- alpha-PbO (space group P4/nmm): PBEsol calculated E_g 1.2 eV; vs lab value: band gap = 1.9 eV (tetragonal, indirect)
- LiNbO3-type ZnGeO₃ (space group R3c, no. 161): PBE calculated E_g 1.7 eV
- Co₅Fe₂ (space group C2/m, no. 12), (100) surface, 12.2 Å film: PBE calculated E_g 0.0 eV
- PtSn₂ZrSe₈ (space group P2/m, no. 10): LAK calculated E_g 0.7 eV
- ZrHf₅C₂N₄ (space group Cmmm, no. 65): PBE calculated E_g 0.0 eV
- Ge₄Si (space group C2/m, no. 12): HSE06@PBE calculated E_g 0.8 eV; vs lab value: Ge0.8Si0.2 (diamond, random alloy, Fd-3m): band gap = 0.85 eV (300 K)
- SrBa (space group Cmmm, no. 65), (010) surface, 16.8 Å film: PBEsol calculated E_g 0.0 eV
- SnS, 2D form: HSE06 calculated E_g 2.0 eV
- Nb₃GaAl₂N₈ (space group Pm, no. 6): HSE06@PBE calculated E_g 2.0 eV
- Ga₃P₃H₂ (space group R3m, no. 160): PBE+D3(BJ) calculated E_g 1.4 eV
- dhcp Cu, (0001) surface, 6.2 Å film: PW91 calculated E_g 0.0 eV; vs lab value: bulk Cu (phase not stated): band gap = 0 eV (a metal, no gap)
- InAlSc₂N₄ (space group Pmm2, no. 25): GW (G₀W₀@PBE) calculated E_g 2.4 eV
- NiFeB₂ (space group Pmc2₁, no. 26), (010) surface, 7.8 Å film: r²SCAN (remark: doubtful) calculated E_g 0.0 eV
- RuGe₂, (111) slab, about 14 Å thick, with Ir for the outermost Ge: r²SCAN calculated E_g 0.0 eV
- HfSiC2 (space group R3m), (11-20) surface, 9.9 Å film: PBEsol calculated E_g 0.8 eV
- AlPO₄ (space group P2₁, no. 4): PBE0@PBE calculated E_g 8.0 eV; vs lab value: AlPO4 (phase not stated): optical gap = 8.1 eV